Calculated properties

half-Heusler AsLiZn in F-43m, cubic; DFT-PBEsol; a-axis length 5.890 Å; crystal density 4.786 g/cm³; average nearest-neighbor distance 2.551 Å [measured: a = 5.91 Å (C1), density = 4.58 g/cm³ (zincblende)]
Co2HfSi2 in I4/mmm; DFT-PBEsol; N(E) within ~0.2 eV of E_F 0.512 states/eV per atom; Hill shear modulus 114.5 GPa; Hill-averaged Young's modulus 290.1 GPa; elastic modulus C11 327.4 GPa; elastic modulus C12 141.5 GPa; elastic modulus C13 142.4 GPa
GeIn2MgN4 in I-4, tetragonal; DFT-PBEsol; θ_D from the mean sound velocity 476.1 K
D022 Ga3Ta, keeping the TaAl3 lattice; DFT-PBEsol; N(E) within ~0.2 eV of E_F 0.214 states/eV per atom; Hill shear modulus 83.19 GPa; Hill-averaged Young's modulus 206.5 GPa; elastic modulus C11 223.7 GPa; elastic modulus C12 93.41 GPa; elastic modulus C13 73.68 GPa
Al2PSb in P-4m2, tetragonal; GW (G0W0@PBE); calculated bandgap energy 1.1 eV
rhombohedral AlLaO3 in R-3c, rhombohedral, P = 1.5 GPa; DFT-PBEsol; average volume per atom 11 Å^3/atom [measured: AlLaO3 (R-3c) at ambient pressure: volume = 10.85 Å³/atom (diffraction)]
NaCl-type SeSr, biaxial ε_∥ = -3%, (001) plane; DFT-PBEsol; energy relative to the unstrained structure 22.67 meV atom⁻¹; ⟨σ_∥⟩ (tension positive) -4.327 GPa
BN in F-43m, +3.6% uniaxial strain along [001]; GW (G0W0@PBE); calculated bandgap energy 5.6 eV [measured: unstrained BN (cubic, F-43m): band gap = 6.4 eV]
Mg3Cd intermetallic in P63/mmc, hexagonal; DFT-PBEsol (remark: doubtful: the k-mesh, or the interpolation on it, may be too coarse); N(E) within ~0.4 eV of E_F 0.320 states/eV per atom
wurtzite BP in P63mc, +2% biaxial strain in the (0001) plane; GFN1-xTB (tight binding); calculated lowest direct bandgap 2.565 eV [measured: BP (F-43m): smallest direct gap = 4.25 eV (film, photo- and electroreflectance)]
hcp Lu, uniaxial strain ε = -1% along [0001]; DFT-r2SCAN; N(E) within ~0.2 eV of E_F 1.603 states/eV per atom; mean magnitude of the group velocity on the Fermi surface 3.177 10⁵ m/s; free-carrier plasma energy averaged over all directions 4.181 eV; intraband plasma energy for polarisation parallel to the basal plane 3.485 eV; ħω_p,c 5.306 eV; ρ × λ (directional average) 10.01 10⁻¹⁶ Ω m²
Na2LiSb in P63mc; DFT-PBEsol; average electron effective mass 0.09 m_0
beta-AlCo, uniaxial strain ε = +1.5% along [110]; DFT-PBE (remark: without LO-TO splitting); highest-frequency Γ mode without LO–TO splitting 338 cm-1
Ti3AlC in Pm-3m; DFT (LDA); lowest optical-branch frequency at the BZ center (negative for an imaginary mode) 230.3 cm-1
AlB2-type ScB2 in P6/mmm, -1.6% biaxial strain in the (10-10) plane; DFT-PBEsol (remark: without LO-TO splitting); highest-frequency Γ mode without LO–TO splitting 819 cm-1
indium phosphide InP; DFT-PBE; average volume per atom 26 Å^3/atom [measured: volume = 25.41 Å³/atom (diffraction)]
HfBr2 in Fm-3m; DFT-PBEsol (remark: doubtful); mean magnitude of the group velocity on the Fermi surface 2.109 10⁵ m/s
tetragonal H2Mg, P = 5 GPa; DFT-PBEsol; a-axis length 4.320 Å; length of lattice vector c 2.959 Å; crystal density 1.583 g/cm³; average nearest-neighbor distance 1.862 Å; d_min(Mg–first shell) 1.862 Å; d_max from Mg to its first coordination shell 1.900 Å [measured: H2Mg (P42/mnm) at ambient pressure: density = 1.45 g/cm³; H2Mg (tetragonal, P42/mnm) at ambient pressure: a = 4.517, c = 3.02 Å]
fluorite CdF2 in Fm-3m, at 2.5 GPa; DFT-PBEsol; compression modulus 122 GPa [measured: CdF2 (Fm-3m) at ambient pressure: bulk modulus = 106 GPa]
antifluorite Li2S in Fm-3m, cubic; revPBE; average volume per atom 16 Å^3/atom [measured: volume = 15.62 Å³/atom (diffraction)]
yttrium platinum phosphide YPtP in F-43m, cubic; DFT-r2SCAN; ΔH_f -1.2 eV/atom
zinc-blende CdTe in F-43m; PW91; average electron effective mass 0.06 m_0 [measured: electron mass = 0.11 m_e (density-of-states)]
calcium titanium oxide CaTiO3 in R-3, rhombohedral; DFT-PBEsol; compression modulus 148 GPa [measured: CaTiO3 (perovskite, Pnma): bulk modulus = 177 GPa (adiabatic aggregate value)]
MgCdO2 in P4/mmm; DFT-PBE; average volume per atom 12 Å^3/atom